Crystal & Symmetry & System & measured & Method & Remark & Theoretical E_gap [eV] \\
\hline
WS2 & P63/mmc & -1.5% biaxial strain in the (0001) plane & WS2 (layered van der Waals crystal, P63/mmc): band gap 1.4 eV (300 K, ionic liquid-gated ambipolar transistor transfer curves) & GW (G0W0@LDA) & - & 1.39 \\
Hf3Si3N8 & Pm & on the lattice of Ge3Si3N8 & - & PBEsol & doubtful: a control may not isolate what it is meant to, or may not be quite as described & 1.30 \\
AlAgTa6 & Pm-3 & - & - & PBE & - & 0.00 \\
YAl3O6 & C2/m & - & - & GLLB-SC & - & 8.11 \\